DFT results

Crystal & Space group & System & lab value & Functional & Remark & Result \\
\hline
KAu$_{2}$PSe$_{4}$ & I222, #23 & - & - & r²SCAN & - & calculated smallest valence-to-conduction band gap at the same k-point 1.280 eV \\
BaCdTiSe4 & P21/m & +2% biaxial strain in the (100) plane, other dimensions held & - & GLLB-SC & - & calculated smallest valence-to-conduction band gap at the same k-point 2.689 eV \\
Zn3Mg2S4Se & I-4m2 & - & - & HSE06 & - & calculated smallest valence-to-conduction band gap at the same k-point 3.562 eV \\
MgZnPb$_{2}$P$_{4}$O$_{16}$ & C2/m, #12 & - & - & HSE06 & - & calculated smallest valence-to-conduction band gap at the same k-point 2.822 eV \\
C$_{18}$H$_{4}$F$_{4}$N$_{4}$S$_{4}$ & P$\bar{1}$, #2 & at 3 GPa & - & revM06 & - & calculated smallest valence-to-conduction band gap at the same k-point 3.589 eV \\
MgCdSe$_{2}$ & Amm2, #38 & +1% biaxial strain in the (100) plane & - & HSE06 & - & calculated smallest valence-to-conduction band gap at the same k-point 2.317 eV; median optical transition energy E$_{med}$ 6.699 eV; strain-induced change in total energy 0.496 meV atom⁻¹; mean in-plane normal stress in the tension-positive convention 0.373 GPa \\
Ge$_{2}$H$_{6}$O$_{2}$S & Cmcm, #63 & -2.25% uniaxial strain along [010] & - & r²SCAN+D3(BJ) & - & calculated smallest valence-to-conduction band gap at the same k-point 3.467 eV \\
lutetium niobate (LuNbO$_{4}$) & I4$_{1}$/amd, #141 & - & - & HSE06 & - & calculated smallest valence-to-conduction band gap at the same k-point 5.645 eV \\
MgZnO$_{2}$ & I$\bar{4}$2d, #122 & -0.75% biaxial strain in the (001) plane & MgZnO2 (alloy, P63mc): band gap = 4.5 eV (film) & evGW@r²SCAN & - & calculated smallest valence-to-conduction band gap at the same k-point 5.125 eV \\
ZrPtS$_{3}$Se & Pm, #6 & - & - & MN12-SX & - & calculated smallest valence-to-conduction band gap at the same k-point 1.771 eV \\
CdAl2O4 & Imma & - & - & LDA & - & calculated smallest valence-to-conduction band gap at the same k-point 2.026 eV \\
NaZn4As3 & R-3m & - & - & WC & doubtful: the gap is so narrow that the bands may be crossed or inverted & calculated smallest valence-to-conduction band gap at the same k-point 0.097 eV \\
tetragonal GeS2 & I-42d & - & - & HSE06 & - & calculated smallest valence-to-conduction band gap at the same k-point 3.978 eV \\
Al3P2As & P3m1 & - & - & B3PW91 & - & calculated smallest valence-to-conduction band gap at the same k-point 3.667 eV \\
Cs$_{5}$AuO$_{2}$Se & P4/mmm, #123 & on the lattice of Cs5AuO2Te & - & HSE06 & - & calculated smallest valence-to-conduction band gap at the same k-point 2.248 eV; median optical transition energy E$_{med}$ 7.314 eV \\
AlSeCl & Pmmn, #59 & at 1 GPa & - & DD-r²SCANH & - & calculated smallest valence-to-conduction band gap at the same k-point 2.910 eV \\